Computed values

According to DFT (PBEsol), khatyrkite (Al2Cu) (remark: without LO-TO splitting) has a highest zone-center phonon frequency of 324 cm⁻¹.
According to DFT (PBEsol), AlB2-type NbB2 (P6/mmm) (P = 6 GPa) has a resistivity times mean free path, ρλ (in the basal plane) of 6.128 10⁻¹⁶ Ω m² and a resistivity times mean free path, ρλ (along c) of 5.652 10⁻¹⁶ Ω m².
According to rSCAN, magnesium calcium oxide (MgCaO2) (R-3m) has a hole mass (harmonic mean over directions) of 0.951 m_e.
According to WC, zinc-blende GaAs (F-43m) has a volume of 23.2 Å³ per atom. As measured, GaAs (F-43m) has a volume of 22.59 Å³/atom (diffraction).
According to r2SCAN meta-GGA, rock salt ScAs (biaxial ε∥ = +1%, (001) plane) has a density of states within about 0.2 eV of the Fermi level of 0.107 states/eV per atom, a Drude plasma energy (mean over directions) of 2.482 eV, a Drude plasma energy (in the basal plane) of 2.455 eV, a Drude plasma energy (along c) of 2.536 eV, a resistivity times mean free path, ρλ (mean over directions) of 56.25 10⁻¹⁶ Ω m² and a resistivity times mean free path, ρλ (in the basal plane) of 57.31 10⁻¹⁶ Ω m².
At the HSE03 level, 2H-SiC (P63mc) shows a calculated smallest direct gap of 4.828 eV. In the lab, SiC (cubic, F-43m) shows a smallest direct gap of 6.0 eV (300 K).
At the DFT (PBEsol) level, Mg2GeO4 (Fd-3m) (+1.5% biaxial strain in the (001) plane) (remark: doubtful) shows a hole mass (harmonic mean over directions) of 0.889 m_e.
According to DFT (PBEsol), zinc telluride (ZnTe) (biaxial ε∥ = +3%, (001) plane) has a density of 5.616 g/cm³, a mean distance to the nearest neighbour of 2.649 Å, a shortest distance from Te to its first shell of neighbours of 2.649 Å, a longest distance from Te to its first shell of neighbours of 2.649 Å and a strain normal to the (001) plane of -3.542 %. Experiment gives unstrained ZnTe (cubic, F-43m) a density of 5.67 g/cm³ (single crystal).
According to PBEsol on HSE06 bands+SOC, AlB2N3 (I-4m2) (biaxial ε∥ = -0.8%, (001) plane) has an electron mobility at 300 K (mean over directions) of 515.6 cm²/(V s), an electron mobility at 300 K (in the strained plane, on average) of 464.1 cm²/(V s), an electron mobility at 300 K (normal to the strained plane) of 618.4 cm²/(V s), a hole mobility at 300 K (mean over directions) of 78.94 cm²/(V s), a hole mobility at 300 K (in the strained plane, on average) of 86.63 cm²/(V s) and a hole mobility at 300 K (normal to the strained plane) of 63.56 cm²/(V s).
According to PET-OMAD-S (machine-learned potential), scandium lead sulfide (Sc3PbS4) (Pm-3m) has a formation energy of -1.44 eV per atom.
According to MACE-MPA-0 (machine-learned potential), tetragonal LaC2 (I4/mmm) (uniaxially strained by +1% along [110]) has an energy relative to the unstrained cell of 0.809 meV/atom and a uniaxial stress, positive in tension of 1.488 GPa.
At the HSE06@PBE level, ordered InSe0.5S0.5 (R3m) shows a calculated band gap of 1.11 eV.
At the DFT (PBEsol) level, Cs2AgSbCl6 double perovskite (Fm-3m) (+2.4% biaxial strain in the (111) plane) shows a calculated band gap of 1.09 eV.
According to DFT (PBEsol), WMoCGe (P3m1) has an elastic constant C13 of 188.6 GPa, an elastic constant C33 of 520.8 GPa, an elastic constant C44 of 214.1 GPa, a Drude plasma energy (mean over directions) of 4.104 eV, a Drude plasma energy (in the basal plane) of 3.538 eV and a Drude plasma energy (along c) of 5.049 eV.
According to DFT (PBE), antifluorite Rb2Se (Fm-3m) (-1.2% biaxial strain in the (001) plane) has an energy relative to the unstrained cell of 1.437 meV/atom and a mean in-plane stress, positive in tension of -0.342 GPa.
At the Stillinger-Weber (force field) level, cadmium telluride (CdTe) (biaxial ε∥ = +2.4%, (001) plane) shows a volume of 34.8 Å³ per atom. Experiment gives unstrained CdTe (F-43m) a volume of 34.01 Å³/atom (diffraction).
According to DFT (PBE), sodium hydride (NaH) (Fm-3m) has a bulk modulus of 23 GPa. In experiments on it, the bulk modulus is 19 GPa (NaCl).
According to DFT (PBEsol), ScAlN2 (P-4m2) (+0.75% biaxial strain in the (100) plane) has a mean electron effective mass of 0.62 electron masses.
According to DFT-LDA, rock-salt NaCl (Fm-3m) (+0.75% biaxial strain in the (001) plane) has a calculated smallest direct gap of 5.106 eV. As measured, unstrained NaCl (Fm-3m) has a band gap of 9.0 eV (approximate value).
According to DFT (PBE), gamma TiAl (biaxial ε∥ = -1.5%, (001) plane) has a resistivity times mean free path, ρλ (in the basal plane) of 7.851 10⁻¹⁶ Ω m², a resistivity times mean free path, ρλ (along c) of 10.27 10⁻¹⁶ Ω m², an energy relative to the unstrained cell of 4.060 meV/atom and a mean in-plane stress, positive in tension of -2.733 GPa.
According to PET-MAD-S 1.6 (machine-learned potential), cubic AlP has a mean lattice thermal conductivity at 300 K of 116.2 W/(m K) and a mean lattice thermal conductivity at 300 K with a single isotope of each element of 116.2 W/(m K). When it is measured, the thermal conductivity is 90 W/(m K) (zincblende, 298 K).
At the DFT (PBEsol) level, calcite (CaCO3) (uniaxially strained by -1.5% along [0001]) shows a hole mass (harmonic mean over directions) of 2.461 m_e, an energy relative to the unstrained cell of 0.592 meV/atom and a uniaxial stress, positive in tension of -0.798 GPa.
At the DFT (PBEsol) level, ordered Li2Se0.75S0.25 (Pm-3m) shows a mean electron effective mass of 0.37 electron masses.
According to PBE+D4, potassium silver chloride (K3AgCl4) (Pm-3m) has a mean electron effective mass of 0.38 electron masses.